Crystal & Space group & System & Theory & Result & experiment \\
\hline
CsHBr2 & I4/mcm & - & G0W0@r2SCAN & calculated excess of the least direct gap over the band gap by G0W0, before the exciton 0.00 eV & - \\
K$_3$AgO$_2$ & R-3c & - & r2SCAN & electronic permittivity by r2SCAN 3.15 & - \\
Rb$_2$Sr(O$_2$)$_2$ & I-42d & - & r2SCAN, of the electrons alone & refractive index 1.631; birefringence 0.023 & - \\
hexagonal AgNiO$_2$ & P6$_3$/mmc & - & r2SCAN+rVV10 & volume 11.2 Å³/atom & AgNiO2 (R-3m): volume = 11.45 Å³/atom (diffraction) \\
Na$_2$PdC$_2$ & P-3m1 & - & r2SCAN & density 3.29 g/cm³; energy above competing phases 16 meV/atom & - \\
SrFe2S4 & I422 & transition: Néel & r2SCAN fit to orders & Curie-Weiss temperature by the fit to orders -2512 K; magnon bandwidth by the fit to orders 294 meV; magnon speed by the fit to orders 125.3 km/s & - \\
Co$_9$Ga$_8$Ge$_2$ & R-3m & - & r2SCAN & largest atomic moment 0.82 μB; size of the spin polarisation at Fermi level 25 % & - \\
BiB$_3$O$_3$S$_3$ & R3 & - & HSE06+D3 & calculated band gap 2.39 eV & - \\
NaCrPO$_4$ & P-1 & - & r2SCAN+U+rVV10 & density 3.43 g/cm³; energy above competing phases 81 meV/atom & - \\
NaRh$_4$As$_3$ & P4/mmm & - & r2SCAN & formation energy -0.58 eV/atom & - \\
KBaSb & P6$_3$/mmc & - & BEEF-vdW & magnetic moment 0.00 μB/atom & - \\
hexagonal NaSc2TaC2 & P63/mmc & NSP calculation & r2SCAN & density 5.08 g/cm³; cohesive energy 5.93 eV/atom; states at Fermi level 0.53 per eV per atom & - \\
AgSbTeSe & R3m & - & HSE06+D3 & volume 24.4 Å³/atom & - \\
hexagonal CsNiF3 & P63/mmc & compare: structure & RPBE & volume in RPBE 20.64 Å³ per atom; formation energy in RPBE -2.114 eV per atom; largest moment on an atom in RPBE 1.65 μB & volume = 17.60 Å³/atom (diffraction) \\
Zr$_6$FeSb & P4$_2$/mnm & - & r2SCAN & magnetic moment 0.00 μB/atom & - \\
HgPtSe3 & C2/m & - & r2SCAN+rVV10 & mass that the first step takes up as O2 3.6 % & - \\
NdCuZnP$_2$ & P3m1 & - & PBE & formation energy -0.77 eV/atom & - \\
LiLa$_2$MnO$_6$ & P-1 & - & r2SCAN & volume 11.3 Å³/atom & - \\
TaCoIr & P6$_3$/mmc & - & r2SCAN & formation energy -0.43 eV/atom & - \\
Na$_2$O$_2$·2H$_2$O & C2/m & - & r2SCAN+rVV10 & volume 8.9 Å³/atom & - \\
BaCdO$_2$ & P3$_1$21 & - & r2SCANh & calculated band gap 2.84 eV & - \\
Cs3MnBr5 & I4/mcm & - & PBE & largest atomic moment 4.21 μB; magnetisation 0.00 T; lead of parallel spins over the best other order -1 meV per magnetic atom & - \\
Mn2ZnPo4 & Fd-3m & transition: Curie & PBE linear response & Curie-Weiss temperature by linear response 446 K; magnon bandwidth by linear response 79 meV & - \\
Cs$_2$SnAs$_2$ & Ibam & - & r2SCAN+rVV10 & volume 39.3 Å³/atom & volume = 39.40 Å³/atom (diffraction) \\
tetragonal PtS & - & - & HSEsol & formation energy -0.65 eV/atom & formation enthalpy = -82.43 kJ/mol (cooperite, 298.15 K) \\
GdAl2C2 & P-3m1 & - & r2SCAN & density 6.00 g/cm³; energy above competing phases 9 meV/atom; cohesive energy 5.68 eV/atom; states at Fermi level 0.22 per eV per atom & - \\
BaRhPdAs$_2$ & I4/mmm & - & r2SCAN & volume 22.0 Å³/atom & - \\
Ba2HgSn & Fm-3m & - & r2SCAN+rVV10 & volume 36.7 Å³/atom & - \\
AgInF$_4$ & I4$_1$/a & - & r2SCAN & formation energy -2.22 eV/atom & - \\
KSr$_2$LaTe$_4$ & P2$_1$/m & - & HSE06 & calculated least direct gap 1.30 eV & - \\
La$_2$Cu$_2$O$_5$ & C2/c & - & r2SCAN+rVV10 & calculated band gap 0.88 eV & - \\
LuZrFe$_4$ & F-43m & - & r2SCAN & largest atomic moment 2.51 μB; magnetisation 0.90 T; size of the spin polarisation at Fermi level 5 % & - \\